DFT results

Ba2MnS3 (Pnma) by time-dependent r2SCAN → TDDFT principal electron energy-loss peak position 24.3 eV
orthorhombic ordered Sr0.5Ca0.5Ga2O4 (Imm2) by r2SCAN meta-GGA (remark: without LO-TO splitting) → top zone-centre optical mode 785 cm⁻¹
Rb3NaTe2 (Pmn21), (010) surface by r2SCAN meta-GGA → surface energy γ 0.21 J/m^2
Cu4Au3Al2 (P-1), (1-11) surface by r2SCAN meta-GGA → surface energy γ 1.22 J/m^2
chalcopyrite lithium aluminum ditelluride, temperature: 300 by HSE06 hybrid DFT → κL along the highest-κL direction (BTE, HSE06, 300 K) 8.84 W/(m·K), Tr(κL)/3 of the isotope-pure crystal at 300 K from the phonon Boltzmann equation with HSE06 7.66 W/(m·K), four-phonon scattering fraction for heat-carrying phonons at 300 K (BTE, HSE06) 14.5 %, thermal-conductivity-weighted median phonon mean free path at 300 K from HSE06 BTE calculations 139.1 nm, a-axis lattice thermal conductivity at 300 K (BTE, HSE06) 6.65 W/(m·K), BTE-calculated LTC along the b axis at 300 K using HSE06 6.65 W/(m·K)
Sr3Cu2Si3 (Amm2) by isotropic Eliashberg theory in PBEsol → superconducting Tc within the isotropic approximation to Eliashberg theory 1.6 K
orthorhombic LiSc2O3 (Cmmm) by r2SCAN meta-GGA → net spin moment 0.00 Bohr magnetons per atom
Sr2La2Cu3FeO10 (Pbam) by r2SCAN+U → net spin moment 0.00 Bohr magnetons per atom
Fe(SeO3)F (P21/c) by r2SCAN+U → E_f -1.53 eV/atom
Sc3In (Pm-3m) by r2SCAN meta-GGA → net spin moment 0.47 Bohr magnetons per atom [experiment: Sc3In (hexagonal, P63/mmc): saturation moment per atom = 0.045 μB]
tetragonal Li2Cu7Ga3 (I4/mmm) by r2SCAN meta-GGA → E_f -0.16 eV/atom
rhombohedral Sc2SiTe (R-3m), temperature: 300, mass of: Te, mass: 28.1 by Boltzmann equation in the hybrid HSE06, with Te's mass set to 28.1 (remark: without scattering by electrons; metallic, and in good metals electrons carry most of the heat; the lattice part leaves out scattering by electrons, so may be too high) → lattice thermal conductivity along the b axis at 300 K from the Boltzmann transport equation in HSE06 with the atomic mass of one element changed 18.67 W/(m·K), c-axis lattice thermal conductivity κl at T = 300 K from Boltzmann transport with the HSE06 hybrid functional and a modified mass for one element 16.77 W/(m·K)
rhombohedral Ca4HgSe5 (R3m) by r2SCAN meta-GGA → compression modulus 37 GPa
Sr2CaSn2N2 (P21/m) by r2SCAN meta-GGA → average volume per atom 24.1 Å^3/atom
monoclinic ordered AgAlTe1.5Se0.5 (C2) by ensemble Monte Carlo (on r2SCAN's valleys corrected by HSE06) → average electron velocity over the first 50 nm at 100 kV/cm 3.26 10⁷ cm/s, electron drift velocity at 100 kV/cm 0.74 10⁷ cm/s
orthorhombic LuNiSn4 (Cmmm) by r2SCAN meta-GGA → crystallographic density Dx 8.67 g/cm3, energy relative to competing phases 68 meV/atom, cohesive energy 3.94 eV/atom, electronic density of states at the Fermi level N(EF) 0.37 per eV per atom
iron metagermanate clinopyroxene (C2/c) by r2SCAN+U → crystallographic density Dx 5.11 g/cm3, energy relative to competing phases 8 meV/atom
orthorhombic Li4Nb2O5(110) (Cmmm) by r2SCAN meta-GGA → ionization potential 2.60 eV
tetragonal SrV4O9 (P4/n) by r2SCAN+U (remark: the magnetic order is undecided) → highest magnetic moment on any atom 0.70 Bohr magnetons, saturation magnetization 0.00 T, ferromagnetic stabilization energy relative to the lowest competing magnetic order -3 meV per magnetic atom
rhombohedral As2Te2S (R-3m) by r2SCAN+rVV10 → average volume per atom 25.6 Å^3/atom
monoclinic AlWO4 (C2/m) by strained cells' levels (r2SCAN, without spin-orbit coupling) → conduction-band deformation potential 2.5 eV
Sb4As3 (R-3m) by r2SCAN+rVV10 → crystallographic density Dx 6.33 g/cm3, energy relative to competing phases 18 meV/atom, cohesive energy 2.90 eV/atom, electronic density of states at the Fermi level N(EF) 0.11 per eV per atom
orthorhombic ordered Mg0.5Zn0.5S (Pmn21) by r2SCAN+rVV10 → κL along a at 300 K (BTE, r2SCAN) 17.45 W/(m·K), b-axis κl at T = 300 K obtained by solving the BTE with the r²SCAN functional 12.55 W/(m·K), lattice thermal conductivity along [001] at 300 K obtained by solving the BTE with r2SCAN force constants 14.89 W/(m·K), phonon MFP at 50% of cumulative κL at 300 K from the Boltzmann transport equation with r2SCAN 126.9 nm, r2SCAN-BTE orientationally averaged lattice thermal conductivity at 300 K in the isotopically pure limit 15.55 W/(m·K), four-phonon (4ph) share of scattering among the phonons responsible for heat transport at 300 K from the Peierls–Boltzmann equation in r2SCAN 9.0 %
monoclinic Cu2ZnSiTe2S2 (C2) by r2SCAN meta-GGA → crystallographic density Dx 5.13 g/cm3, energy relative to competing phases 54 meV/atom, cohesive energy 3.45 eV/atom
monoclinic V5C2 (C2/c) by r2SCAN meta-GGA → shear modulus of elasticity 127 GPa, modulus of elasticity 329 GPa
monoclinic Li3BaSn2 (C2/m) by r2SCAN meta-GGA → shear modulus of elasticity 18 GPa, modulus of elasticity 44 GPa
orthorhombic manganese orthoborate (Pnnm) by HSE06, on the structure from r2SCAN+U → ion-clamped dielectric constant from the HSE06 hybrid functional 3.30
Ba3Ag2Au3 (Cmcm) by r2SCAN+rVV10 → shear modulus of elasticity 18 GPa, modulus of elasticity 47 GPa
zinc-blende beryllium monosulfide (F-43m) by r2SCAN+rVV10, Reuss's bound at 300 K → bulk modulus in the Reuss approximation at T = 300 K from the r2SCAN meta-GGA 95.4 GPa [experiment: bulk modulus = 105 GPa]
DySe (Fm-3m) by r2SCAN meta-GGA → average volume per atom 23.5 Å^3/atom
tetragonal Hg3BeS4 (I-42m), temperature: 300, grain: 20, mass of: Hg, mass: 65.4 by Boltzmann equation in r2SCAN, with Hg's mass set to 65.4 → mean LTC at 300 K and 20 nm grain size from BTE calculations with the r2SCAN meta-GGA after changing one element's atomic mass 0.65 W/(m·K)
rhombohedral MgMnTi2O6 (R3) by r2SCAN meta-GGA → E_f -3.05 eV/atom